## trigonal Hf₃Zr₂Se₇Te₃ (P3m1, #156), I-for-Se substitution (I(Se)) (site 6 of 7), 1 out of 21
HSE06+D3(BJ) results
density of states within about 0.4 eV of the Fermi energy: 0.182 states/eV per atom

## L12 ScGa3 (Pm-3m), Sn substituting for Ga, 1 in 24
DFT (PBEsol) results
remark: doubtful
density of states within about 0.4 eV of the Fermi energy: 0.349 states/eV per atom

## trigonal strontium tantalum aluminum oxide (Sr₃TaAl₂O₉) (P3̄m1, #164), Hf-for-Sr substitution (Hf(Sr)) (site 2 of 2), 1 out of 9
r2SCAN+SOC results
density of states within about 0.4 eV of the Fermi energy: 0.289 states/eV per atom

## La2Ir5B4 (Fmmm), Co substituting for Ir (site 2 of 3), 1 in 15
HSE06 hybrid DFT results
density of states within about 0.4 eV of the Fermi energy: 0.217 states/eV per atom

## tetragonal intermetallic MoMnFeAl (P4mm, #99), vanadium-for-Mn substitution, 1 out of 8
HSE06 hybrid DFT results
density of states within about 0.4 eV of the Fermi energy: 0.188 states/eV per atom

## Ta3Ru4Al (R-3m)
r2SCAN+rVV10 results
density of states within about 0.4 eV of the Fermi energy: 0.741 states/eV per atom

## monoclinic TaMo₂S₃Se₃ (Cm, #8), neutral Se self-interstitial (Seᵢ), 27 atoms per supercell
rVV10 results
density of states within about 0.4 eV of the Fermi energy: 0.266 states/eV per atom

## trigonal HfSnS₃Te (P3m1, #156), As-for-S substitution (As(S)) (site 2 of 3), 1 out of 12
r2SCAN+D3(BJ) results
density of states within about 0.4 eV of the Fermi energy: 0.214 states/eV per atom

## triclinic NbMoS₂Se₂ (P1̄, #2), neutral Nb vacancy defect (Vac(Nb)), 24 atoms per supercell
optB88-vdW results
remark: doubtful: the average over energy may be far from the value at the Fermi level itself, and can even change the other way
density of states within about 0.4 eV of the Fermi energy: 0.434 states/eV per atom

## cubic cadmium selenide (CdSe) (Fm3̄m, #225), Sb-for-Cd substitution (Sb(Cd)), 1 out of 16
DFT (PBEsol) results
density of states within about 0.4 eV of the Fermi energy: 0.090 states/eV per atom

## hexagonal intermetallic Sc₁₀Ga₃Bi₃ (P6̄2m, #189), neutral Bi self-interstitial (Biᵢ), 32 atoms per supercell
r2SCAN meta-GGA results
density of states within about 0.4 eV of the Fermi energy: 0.766 states/eV per atom

## monoclinic Si₈Ge₅Sn₃ (Cm, #8), Co-for-Si substitution (Co(Si)) (site 7 of 8), 1 out of 16
r2SCAN meta-GGA results
density of states within about 0.4 eV of the Fermi energy: 0.134 states/eV per atom

## tetragonal intermetallic HfPt₆Ga (P4/mmm, #123)
DFT (PBEsol) results
density of states within about 0.4 eV of the Fermi energy: 0.471 states/eV per atom

## tetragonal titanium tungsten molybdenum silicide (TiWMo₂Si₈) (P4/mmm, #123), Fe-for-Mo substitution (Fe(Mo)), 1 out of 8
r2SCAN+rVV10 results
density of states within about 0.4 eV of the Fermi energy: 0.221 states/eV per atom

## rhombohedral MnIn₂GeO₆ (R3, #146), neutral In vacancy defect (Vac(In)) (site 2 of 2), 40 atoms per supercell
DFT (PBEsol) results
density of states within about 0.4 eV of the Fermi energy: 0.145 states/eV per atom
DOS spin polarization near EF: 98.05 %
net spin magnetisation per cell: 16.99 Bohr magnetons
largest local spin magnetic moment μ_spin: 4.132 Bohr magnetons

## orthorhombic intermetallic Y₂Pd₅Cu₅ (Pmmm, #47)
r2SCAN+SOC results
density of states within about 0.4 eV of the Fermi energy: 0.311 states/eV per atom

## orthorhombic intermetallic Sc₄CdGa₁₁ (Ama2, #40), two solute atoms far from each other
HSEsol results
density of states within about 0.4 eV of the Fermi energy: 0.286 states/eV per atom

## primitive tetragonal YRh₄B₄, Al-for-B substitution (Al(B)), 1 out of 16
rev-vdW-DF2 results
density of states within about 0.4 eV of the Fermi energy: 0.406 states/eV per atom

## cubic barium magnesium ruthenium oxide (Ba₂MgRuO₆) (Fm3̄m, #225), Mo-for-Ru substitution (Mo(Ru)), 1 out of 4
DFT (PBEsol) results
remark: not the ground state
density of states within about 0.4 eV of the Fermi energy: 0.311 states/eV per atom
DOS spin polarization near EF: 64.26 %
net spin magnetisation per cell: 5.948 Bohr magnetons
largest local spin magnetic moment μ_spin: 1.022 Bohr magnetons

## monoclinic calcium zirconium nitride (CaZr₅N₆) (C2/m, #12)
BEEF-vdW results
density of states within about 0.4 eV of the Fermi energy: 0.278 states/eV per atom

## Ca2Pt4GaSn3 (P-4m2), neutral Ca vacancy, 30-atom cell
DFT (PBEsol) results
density of states within about 0.4 eV of the Fermi energy: 0.514 states/eV per atom

## Hf2ZrC3 (C2/m), neutral C vacancy (next to 3 Hf and 3 Zr), 24-atom cell
r2SCAN-L results
density of states within about 0.4 eV of the Fermi energy: 0.203 states/eV per atom

## trigonal titanium tantalum vanadium carbide (TiTa₂V₃C₃) (P3m1, #156), Fe-for-vanadium substitution (Fe(V)) (site 1 of 3), 1 out of 12
r2SCAN meta-GGA results
density of states within about 0.4 eV of the Fermi energy: 0.533 states/eV per atom

## TiNiCu4Al2 (Pmmm), Ge substituting for Al (next to 2 Al, 8 Cu and 2 Ti), under +1% of biaxial strain in the (010) plane ({100} on the underlying tetragonal axes), 25% Ge
r2SCAN meta-GGA results
density of states within about 0.4 eV of the Fermi energy: 0.537 states/eV per atom

## tetragonal intermetallic V₂Pd₅Au (I4/mmm, #139)
HSE06 hybrid DFT results
remark: not the ground state
density of states within about 0.4 eV of the Fermi energy: 0.249 states/eV per atom
DOS spin polarization near EF: 22.33 %
largest local spin magnetic moment μ_spin: 2.008 Bohr magnetons

## YAuBi2 (P4/mmm)
DFT (PBEsol) results
density of states within about 0.4 eV of the Fermi energy: 0.476 states/eV per atom

## MgFeIr2 (P4/mmm)
DFT (PBEsol) results
density of states within about 0.4 eV of the Fermi energy: 0.881 states/eV per atom
largest local spin magnetic moment μ_spin: 2.029 Bohr magnetons

## tetragonal niobium nitride (Nb₈N) (P4₂/mnm, #136)
LDA (VWN) results
density of states within about 0.4 eV of the Fermi energy: 0.909 states/eV per atom

## monoclinic Ti₈C₃N₄ (C2/m, #12), neutral N vacancy defect (Vac(N)) (site 2 of 3), 30 atoms per supercell
DFT (PBEsol) results
density of states within about 0.4 eV of the Fermi energy: 0.486 states/eV per atom

## SrScSb (P4/nmm), Mg substituting for Sc, 1 in 8
r2SCAN meta-GGA results
density of states within about 0.4 eV of the Fermi energy: 0.983 states/eV per atom

## orthorhombic iron boride (FeB) (Cmcm, #63)
HSE06 hybrid DFT results
density of states within about 0.4 eV of the Fermi energy: 0.285 states/eV per atom
DOS spin polarization near EF: -23.78 %
largest local spin magnetic moment μ_spin: 2.572 Bohr magnetons
experimental value: FeB (Pnma): ordered moment 1.1 μB (for Fe, 4 K, magnetisation)

## NbPd5Al (P4/mmm), Cu substituting for Pd (11-fold site), 1 in 20
HISS results
density of states within about 0.4 eV of the Fermi energy: 0.293 states/eV per atom